## Na₂V₃O₇ (#12)
DFT (r2SCAN) results
G-modulus: 86 GPa
E: 213 GPa

## NbV2C2Se2 (P-3m1)
DFT (r2SCAN) results
G-modulus: 45 GPa
E: 110 GPa

## Co₅Ni₆Al (#47)
DFT (r2SCAN) results
G-modulus: 97 GPa
E: 253 GPa

## Ti3MoFe4 (Im-3m)
DFT (r2SCAN) results
G-modulus: 69 GPa
E: 175 GPa

## WC-type molybdenum mononitride
DFT (r2SCAN) results
G-modulus: 180.1 GPa
E: 465 GPa
expt.: MoN (P63mc): shear modulus = 190 GPa (ultrasonic sound velocities)

## Sc2Zr2Ta7C9 (R-3m)
DFT (r2SCAN) results
G-modulus: 178 GPa
E: 434 GPa

## AcMgAgBiAs (#156)
r2SCAN+rVV10 results
G-modulus: 28 GPa
E: 71 GPa

## MgNiMnO₄ (#15)
r2SCAN+U results
G-modulus: 89 GPa
E: 222 GPa

## LaCoO3 (Pnma)
r2SCAN+U results
G-modulus: 70 GPa
E: 184 GPa
expt.: LaCoO3 (R-3c): Young's modulus = 83 GPa (ceramic)

## antifluorite magnesium silicide
DFT (r2SCAN) results
G-modulus: 51 GPa
E: 119 GPa
expt.: shear modulus = 47.6 GPa (Voigt average from measured stiffnesses), Young's modulus = 110 GPa (resonant ultrasound)

## Fe₃RhO₆ (#206)
r2SCAN+U results
G-modulus: 78 GPa
E: 208 GPa

## Bi₂RuO₆ (#15)
DFT (r2SCAN) results
G-modulus: 51 GPa
E: 129 GPa

## V₂Fe₂C₃ (#12)
DFT (r2SCAN) results
G-modulus: 103 GPa
E: 265 GPa

## NbFe₄Al₈ (#139)
DFT (r2SCAN) results
G-modulus: 90 GPa
E: 221 GPa

## Cu₅Co₁₃O₂₄ (#119)
r2SCAN+U results
G-modulus: 88 GPa
E: 232 GPa

## LuTaRu₄Sn₂ (#166)
DFT (r2SCAN) results
G-modulus: 115 GPa
E: 291 GPa

## Sr₇Bi₈Ru₆O₄₂ (#143)
DFT (r2SCAN) results
G-modulus: 40 GPa
E: 104 GPa

## CsCe(BO₃)(CO₃) (#9)
r2SCAN+rVV10 results
G-modulus: 20.9 GPa
E: 55.1 GPa

## Bi₃Sb₅Te₂Se₇S₃ (#11)
r2SCAN+rVV10 results
G-modulus: 16 GPa
E: 39 GPa

## ZnBe2Si3N6 (Pm)
DFT (r2SCAN) results
G-modulus: 156 GPa
E: 382 GPa

## 4H-silicon carbide
DFT (r2SCAN) results
G-modulus: 202 GPa
E: 468 GPa
expt.: Young's modulus = 480 GPa (4H, single crystal, 298 K, p-type layer, doubly-clamped beams, resonant beam frequency); SiC (phase not stated): shear modulus = 170 GPa (ceramic, sintered plate, average of nine points, ultrasonic pulse-echo)

## (ClOF₃)(ClF₃) (#19)
r2SCAN+rVV10 results
G-modulus: 4 GPa
E: 11 GPa

## Ti₄FeCoRh₄Sn₄ (#111)
DFT (r2SCAN) results
G-modulus: 59 GPa
E: 158 GPa

## Cr25Ge3 (P-4m2)
DFT (r2SCAN) results
G-modulus: 108 GPa
E: 214 GPa